Simulation summary

Within PBEsol, ZrHfO4 (P-4m2) is found to have a calculated electronic band gap of 4.2 eV.

Within r2SCAN, beta-HGaO2 (Pmn21) (+1% biaxial strain in the (001) plane) is found to have a calculated electronic band gap of 3.9 eV. As measured, HGaO2 (Pnma) has a band gap of 4.9 eV (nanostructure, UV-vis absorption).